C5H8BF3N2 (P21/m): theory against experiment

Volume
- measured: 9.34 Å³/atom (173 K, diffraction)
- calculated, r²SCAN+rVV10: 8.79 Å³/atom